First-principles data

## GdCd₄O(BO₃)₃ (Cm)
r²SCAN+D4 results
formation energy from the elements: -2.26 eV/atom

## AgBiP₂S₆ (P1̄)
HSE06+D3 results
length of lattice vector a: 6.326 Å
lattice constant b: 7.020 Å
c lattice constant: 9.364 Å
unit cell angle ∠(b, c): 91.52 deg
lattice parameter β: 91.71 deg
γ: 94.33 deg
experiment: a = 6.383, b = 7.144, c = 9.537 Å (single crystal, 298 K, single-crystal X-ray diffraction, on the paper's own axes)

## PbCuAsS3 (Pmn21)
HSE06+D3 results
total (electronic + ionic) dielectric constant: 19.6
experiment: static permittivity = 40 (seligmannite, 295 K, at 2 GHz)

## Bi₄O₃(BO₃)₂ (P2₁/c)
DFT (LDA) results
length of lattice vector a: 11.023 Å
lattice constant b: 6.458 Å
c lattice constant: 10.962 Å
lattice parameter β: 90.80 deg

## α-Nb₂C (Pnma)
r²SCAN+D4 results
length of lattice vector a: 10.955 Å
lattice constant b: 3.088 Å
c lattice constant: 4.967 Å

## CsLu₇S₁₁ (Cmce)
HSEsol results
mean atomic volume: 24.8 A^3/atom
experiment: volume = 25.13 Å³/atom (293 K, diffraction)

## Bi2O2Se (I4/mmm), on the r2SCAN structure
DD-r²SCANH with spin-orbit coupling results
calculated minimum vertical gap between the valence and conduction bands: 1.78 eV

## zincblende InAs
PBE0 results
remark: without LO-TO splitting
top zone-centre optical mode: 215 cm^-1
experiment: highest zone-centre phonon = 216.3 cm⁻¹ (Raman line scan)

## CaSnSiO₅ (C2/c)
B3LYP results
calculated minimum vertical gap between the valence and conduction bands: 5.49 eV

## Cd4P2I3 (Pbca)
vdW-DF2 results
formation energy from the elements: -0.36 eV/atom

## GdPd (Cmcm)
vdW-DF2 results
Gd spin moment: 6.92 μB

## Cs2W3O9(TeO3) (P63)
DFT (r2SCAN) results
bulk modulus B: 57 GPa